Simulation summary

With PBEsol, we obtain for ordered PtGe$_{0.5}$Si$_{0.5}$ (Pmc2$_1$) (+1.2% uniaxial strain along [001]) a density of states within about 0.2 eV of the Fermi level of 0.233 states/eV per atom, an energy relative to the unstrained cell of 1.093 meV/atom and a uniaxial stress, positive in tension of 1.898 GPa.

Calculations on ordered Ga$_{0.5}$Al$_{0.5}$Sb (P3m1) with PBEsol yield a lowest optical phonon at the zone centre (negative if imaginary) of 40.04 cm⁻¹.

Calculations on TiMoC (P3m1) with PBEsol yield a formation energy of -0.52 eV/atom.

With LAK, we obtain for RhNi2Al3 (P-3m1) a volume of 12.7 Å³/atom.

Calculations on ordered Sn$_{1.5}$Si$_{1.5}$C$_2$ (P1) with PBEsol yield a formation energy of 0.57 eV/atom.

With r²SCAN, we obtain for CdZnSSe (Pmm2) (+3.6% uniaxial strain along [010]) a computed smallest direct gap of 1.434 eV. Measurements on Cd0.5Zn0.5S0.5Se0.5 (wurtzite, P63mc) find a band gap of 2.43 eV (film, 300 K, optical transmission).

With LDA, we obtain for In2ClI (Amm2) a lowest optical phonon at the zone centre (negative if imaginary) of -29.34 cm⁻¹.

With HSE06@PBE, we obtain for TlGaTe$_2$ (I4/mcm) (on the lattice of TlInTe2) a computed band gap of 1.04 eV. When unstrained TlGaTe2 (I4/mcm) is measured, the band gap is 0.84 eV (thermal gap from electrical transport).

Calculations on TlScF$_4$ (P4/mmm) (+1% uniaxial strain along [001]) with PBEsol yield a lattice constant a of 3.990 Å, a lattice constant c of 6.701 Å, a density of 5.064 g/cm³, a mean distance to the nearest neighbour of 2.181 Å, a shortest distance from Sc to its first shell of neighbours of 1.988 Å and a longest distance from Sc to its first shell of neighbours of 1.995 Å.

With LDA, we obtain for WC-type TaC a volume of 11.2 Å³/atom. In the lab, TaC (Fm-3m) shows a volume of 11.04 Å³/atom (diffraction).

Calculations on ordered Ta$_{0.5}$Nb$_{0.5}$Al$_3$ (C2/m) (at 8 GPa) with PBEsol yield a longest distance from Al to its first shell of neighbours of 2.817 Å and a change in volume of -5.143 %.

Calculations on AgAlO2 (Pna21) (-1.2% biaxial strain in the (010) plane) with HSE06@PBE yield a computed band gap of 2.33 eV. In the lab, unstrained AgAlO2 (Pna21) shows a band gap of 2.83 eV.

Calculations on HfTa4C5 (Immm) (-1% uniaxial strain along [001]) with PBE yield a computed band gap of 0.00 eV.

Calculations on InSe (P6$_3$/mmc) (on the lattice of InTe) with r²SCAN yield a density of states within about 0.2 eV of the Fermi level of 0.438 states/eV per atom.

With r²SCAN, we obtain for In$_2$Ga$_2$AlN$_5$ (I$\bar{4}$m2) a volume of 12.7 Å³/atom.

With SevenNet-l3i5 (machine-learned potential), we obtain for NaYSn$_2$O$_6$ (P4/mmm) an elastic constant C44 of 59.94 GPa, a Poisson's ratio (Hill average) of 0.287, a longitudinal speed of sound in a polycrystal of 6.748 km/s, a transverse speed of sound in a polycrystal of 3.689 km/s and an elastic Debye temperature of 517.9 K.

Calculations on PbSnHfZrO6 (F-43m) (on the lattice of PbSnHfTiO6) with vdW-DF2 yield a hole mass (harmonic mean over directions) of 0.420 m_e.

Calculations on AgNa3O2 (R-3m) with MACE-MPA-0 (machine-learned potential) yield a volume of 20.6 Å³/atom. In the lab, AgNa3O2 (Ibam) shows a volume of 14.68 Å³/atom (diffraction).

Calculations on ordered CsCl$_{0.5}$Br$_{0.5}$ (P4/mmm) (-1.5% biaxial strain in the (001) plane) with PBEsol yield a strain normal to the (001) plane of 0.811 %.

Calculations on MoVS$_4$ (P$\bar{6}$m2) with rev-vdW-DF2 yield a net magnetic moment of 0.11 μB/atom.

Calculations on Bi8Se3P (P3m1) with r²SCAN yield a computed band gap of 0.00 eV.

With GFN1-xTB (tight binding), we obtain for CuAu-ordered In$_{0.5}$Ga$_{0.5}$P (+1.5% uniaxial strain along [110], other dimensions held) an energy relative to the unstrained cell of 1.680 meV/atom and a uniaxial stress, positive in tension of 1.497 GPa.

Calculations on cubic perovskite BaZrO$_3$ with PET-MAD-S 1.6+D3(BJ) (machine-learned potential) yield a volume of 14.7 Å³/atom. Experimentally, it has a volume of 14.73 Å³/atom (diffraction).

With PBEsol, we obtain for Ga$_2$AlN$_3$ (P3m1) (-1% biaxial strain in the (11-20) plane) a lattice constant a of 3.140 Å, a lattice constant c of 15.22 Å, a density of 5.284 g/cm³, a mean distance to the nearest neighbour of 1.908 Å, a shortest distance from Ga to its first shell of neighbours of 1.924 Å and a longest distance from Ga to its first shell of neighbours of 1.948 Å.